Computed values

compound; space group; functional; remark; result; expt.
Ag₂GaBO₄; I4̄; DFT (r2SCAN); -; "lattice thermal conductivity along a at 300 K by the Boltzmann equation in r2SCAN 1.60 W/(m K); lattice thermal conductivity along b at 300 K by the Boltzmann equation in r2SCAN 1.60 W/(m K); lattice thermal conductivity along c at 300 K by the Boltzmann equation in r2SCAN 1.22 W/(m K); free path beyond which half of the heat is carried at 300 K by the Boltzmann equation in r2SCAN 4.4 nm; mean lattice thermal conductivity with one isotope of each element at 300 K by the Boltzmann equation in r2SCAN 1.48 W/(m K); share of the heat-carrying phonons' scattering that is by four-phonon collisions at 300 K by the Boltzmann equation in r2SCAN 31.6 %"; -
ScSbO4; P21212; DFT (r2SCAN); -; "lattice thermal conductivity along a at 300 K by the Boltzmann equation in r2SCAN 20.29 W/(m K); lattice thermal conductivity along b at 300 K by the Boltzmann equation in r2SCAN 16.69 W/(m K); lattice thermal conductivity along c at 300 K by the Boltzmann equation in r2SCAN 12.81 W/(m K); free path beyond which half of the heat is carried at 300 K by the Boltzmann equation in r2SCAN 70.3 nm; mean lattice thermal conductivity with one isotope of each element at 300 K by the Boltzmann equation in r2SCAN 16.67 W/(m K); share of the heat-carrying phonons' scattering that is by four-phonon collisions at 300 K by the Boltzmann equation in r2SCAN 2.3 %"; -
AlSiP; Pmn2₁; r²SCAN+rVV10; -; "lattice thermal conductivity along a at 300 K by the Boltzmann equation in r2SCAN 86.64 W/(m K); lattice thermal conductivity along b at 300 K by the Boltzmann equation in r2SCAN 75.77 W/(m K); lattice thermal conductivity along c at 300 K by the Boltzmann equation in r2SCAN 80.57 W/(m K); free path beyond which half of the heat is carried at 300 K by the Boltzmann equation in r2SCAN 276.5 nm; mean lattice thermal conductivity with one isotope of each element at 300 K by the Boltzmann equation in r2SCAN 82.28 W/(m K); share of the heat-carrying phonons' scattering that is by four-phonon collisions at 300 K by the Boltzmann equation in r2SCAN 7.2 %"; -
ZnCoS2; P-4m2; DFT (r2SCAN); without scattering by spins; "lattice thermal conductivity along a at 300 K by the Boltzmann equation in r2SCAN 36.47 W/(m K); lattice thermal conductivity along b at 300 K by the Boltzmann equation in r2SCAN 36.47 W/(m K); lattice thermal conductivity along c at 300 K by the Boltzmann equation in r2SCAN 31.42 W/(m K); mean lattice thermal conductivity with one isotope of each element at 300 K by the Boltzmann equation in r2SCAN 37.41 W/(m K); lattice thermal conductivity in its best direction at 300 K by the Boltzmann equation in r2SCAN 36.47 W/(m K)"; -
VSe; P6₃/mmc; DFT (r2SCAN); without scattering by spins; "lattice thermal conductivity along a at 300 K by the Boltzmann equation in r2SCAN 15.30 W/(m K); lattice thermal conductivity along b at 300 K by the Boltzmann equation in r2SCAN 15.30 W/(m K); lattice thermal conductivity along c at 300 K by the Boltzmann equation in r2SCAN 23.91 W/(m K); mean lattice thermal conductivity with one isotope of each element at 300 K by the Boltzmann equation in r2SCAN 19.28 W/(m K); lattice thermal conductivity in its best direction at 300 K by the Boltzmann equation in r2SCAN 23.91 W/(m K)"; -
CrSiS₃; P3̄1m; r²SCAN+rVV10; without scattering by spins; "lattice thermal conductivity along a at 300 K by the Boltzmann equation in r2SCAN 47.32 W/(m K); lattice thermal conductivity along b at 300 K by the Boltzmann equation in r2SCAN 47.32 W/(m K); lattice thermal conductivity along c at 300 K by the Boltzmann equation in r2SCAN 2.31 W/(m K); mean lattice thermal conductivity with one isotope of each element at 300 K by the Boltzmann equation in r2SCAN 32.95 W/(m K); lattice thermal conductivity in its best direction at 300 K by the Boltzmann equation in r2SCAN 47.32 W/(m K)"; -
chalcopyrite ZnSnP₂; I4̄2d; DFT (r2SCAN); -; "lattice thermal conductivity along a at 300 K by the Boltzmann equation in r2SCAN 37.87 W/(m K); lattice thermal conductivity along b at 300 K by the Boltzmann equation in r2SCAN 37.87 W/(m K); lattice thermal conductivity along c at 300 K by the Boltzmann equation in r2SCAN 38.85 W/(m K); free path beyond which half of the heat is carried at 300 K by the Boltzmann equation in r2SCAN 415.1 nm; mean lattice thermal conductivity with one isotope of each element at 300 K by the Boltzmann equation in r2SCAN 43.63 W/(m K); share of the heat-carrying phonons' scattering that is by four-phonon collisions at 300 K by the Boltzmann equation in r2SCAN 14.5 %"; thermal conductivity = 4.2 W/(m K) (polycrystal, 300 K, flash thermal diffusivity)
MgIn₂SnAs₄; I4̄2m; r²SCAN+rVV10; -; "lattice thermal conductivity along a at 300 K by the Boltzmann equation in r2SCAN 12.66 W/(m K); lattice thermal conductivity along b at 300 K by the Boltzmann equation in r2SCAN 12.66 W/(m K); lattice thermal conductivity along c at 300 K by the Boltzmann equation in r2SCAN 12.52 W/(m K); free path beyond which half of the heat is carried at 300 K by the Boltzmann equation in r2SCAN 275.3 nm; mean lattice thermal conductivity with one isotope of each element at 300 K by the Boltzmann equation in r2SCAN 12.71 W/(m K); share of the heat-carrying phonons' scattering that is by four-phonon collisions at 300 K by the Boltzmann equation in r2SCAN 13.8 %"; -
pre-perovskite PbTiO3; I4/m; DFT (r2SCAN); -; "lattice thermal conductivity along a at 300 K by the Boltzmann equation in r2SCAN 1.15 W/(m K); lattice thermal conductivity along b at 300 K by the Boltzmann equation in r2SCAN 1.15 W/(m K); lattice thermal conductivity along c at 300 K by the Boltzmann equation in r2SCAN 3.04 W/(m K); free path beyond which half of the heat is carried at 300 K by the Boltzmann equation in r2SCAN 5.4 nm; mean lattice thermal conductivity with one isotope of each element at 300 K by the Boltzmann equation in r2SCAN 1.78 W/(m K); share of the heat-carrying phonons' scattering that is by four-phonon collisions at 300 K by the Boltzmann equation in r2SCAN 20.3 %"; PbTiO3 (P4mm): thermal conductivity = 2 W/(m K) (single crystal)
Rb5AlO4; Pca21; DFT (r2SCAN); -; "lattice thermal conductivity along a at 300 K by the Boltzmann equation in r2SCAN 0.56 W/(m K); lattice thermal conductivity along b at 300 K by the Boltzmann equation in r2SCAN 0.37 W/(m K); lattice thermal conductivity along c at 300 K by the Boltzmann equation in r2SCAN 0.70 W/(m K); free path beyond which half of the heat is carried at 300 K by the Boltzmann equation in r2SCAN 10.8 nm; mean lattice thermal conductivity with one isotope of each element at 300 K by the Boltzmann equation in r2SCAN 0.55 W/(m K); share of the heat-carrying phonons' scattering that is by four-phonon collisions at 300 K by the Boltzmann equation in r2SCAN 10.8 %"; -
Mg₃MoO₆; R3; DFT (r2SCAN); -; "lattice thermal conductivity along a at 300 K by the Boltzmann equation in r2SCAN 6.74 W/(m K); lattice thermal conductivity along b at 300 K by the Boltzmann equation in r2SCAN 6.74 W/(m K); lattice thermal conductivity along c at 300 K by the Boltzmann equation in r2SCAN 6.13 W/(m K); free path beyond which half of the heat is carried at 300 K by the Boltzmann equation in r2SCAN 36.9 nm; mean lattice thermal conductivity with one isotope of each element at 300 K by the Boltzmann equation in r2SCAN 6.63 W/(m K); share of the heat-carrying phonons' scattering that is by four-phonon collisions at 300 K by the Boltzmann equation in r2SCAN 4.4 %"; -
BeAlSiO₃N; Pca2₁; DFT (r2SCAN); -; "lattice thermal conductivity along a at 300 K by the Boltzmann equation in r2SCAN 19.48 W/(m K); lattice thermal conductivity along b at 300 K by the Boltzmann equation in r2SCAN 13.51 W/(m K); lattice thermal conductivity along c at 300 K by the Boltzmann equation in r2SCAN 25.43 W/(m K); free path beyond which half of the heat is carried at 300 K by the Boltzmann equation in r2SCAN 68.6 nm; mean lattice thermal conductivity with one isotope of each element at 300 K by the Boltzmann equation in r2SCAN 19.58 W/(m K); share of the heat-carrying phonons' scattering that is by four-phonon collisions at 300 K by the Boltzmann equation in r2SCAN 4.0 %"; -
InSbSe; Pm; r²SCAN+rVV10; -; "lattice thermal conductivity along a at 300 K by the Boltzmann equation in r2SCAN 1.99 W/(m K); lattice thermal conductivity along b at 300 K by the Boltzmann equation in r2SCAN 7.03 W/(m K); lattice thermal conductivity along c at 300 K by the Boltzmann equation in r2SCAN 0.98 W/(m K); free path beyond which half of the heat is carried at 300 K by the Boltzmann equation in r2SCAN 36.2 nm; mean lattice thermal conductivity with one isotope of each element at 300 K by the Boltzmann equation in r2SCAN 3.33 W/(m K); share of the heat-carrying phonons' scattering that is by four-phonon collisions at 300 K by the Boltzmann equation in r2SCAN 13.3 %"; -
orthorhombic MoTe₂; -; r²SCAN+rVV10; "without scattering by electrons; metallic, and in good metals electrons carry most of the heat; the lattice part leaves out scattering by electrons, so may be too high"; "lattice thermal conductivity along a at 300 K by the Boltzmann equation in r2SCAN 9.60 W/(m K); lattice thermal conductivity along b at 300 K by the Boltzmann equation in r2SCAN 12.47 W/(m K); lattice thermal conductivity along c at 300 K by the Boltzmann equation in r2SCAN 1.10 W/(m K); mean lattice thermal conductivity with one isotope of each element at 300 K by the Boltzmann equation in r2SCAN 7.90 W/(m K); lattice thermal conductivity in its best direction at 300 K by the Boltzmann equation in r2SCAN 12.47 W/(m K)"; MoTe2 (P63/mmc): thermal conductivity = 19 W/(m K) (single crystal, in the basal plane, 300 K, beam-offset TDTR), thermal conductivity = 2.5 W/(m K) (single crystal, along c, 300 K, TDTR)
Cs2Cd3Te4; P2/c; r²SCAN+rVV10; -; "lattice thermal conductivity along a at 300 K by the Boltzmann equation in r2SCAN 0.47 W/(m K); lattice thermal conductivity along b at 300 K by the Boltzmann equation in r2SCAN 0.50 W/(m K); lattice thermal conductivity along c at 300 K by the Boltzmann equation in r2SCAN 0.60 W/(m K); free path beyond which half of the heat is carried at 300 K by the Boltzmann equation in r2SCAN 12.4 nm; mean lattice thermal conductivity with one isotope of each element at 300 K by the Boltzmann equation in r2SCAN 0.51 W/(m K); share of the heat-carrying phonons' scattering that is by four-phonon collisions at 300 K by the Boltzmann equation in r2SCAN 14.7 %"; -
MgAl₂SiN₄; I4̄2m; DFT (r2SCAN); -; "lattice thermal conductivity along a at 300 K by the Boltzmann equation in r2SCAN 125.55 W/(m K); lattice thermal conductivity along b at 300 K by the Boltzmann equation in r2SCAN 125.55 W/(m K); lattice thermal conductivity along c at 300 K by the Boltzmann equation in r2SCAN 118.72 W/(m K); free path beyond which half of the heat is carried at 300 K by the Boltzmann equation in r2SCAN 169.0 nm; mean lattice thermal conductivity with one isotope of each element at 300 K by the Boltzmann equation in r2SCAN 131.37 W/(m K); share of the heat-carrying phonons' scattering that is by four-phonon collisions at 300 K by the Boltzmann equation in r2SCAN 1.8 %"; -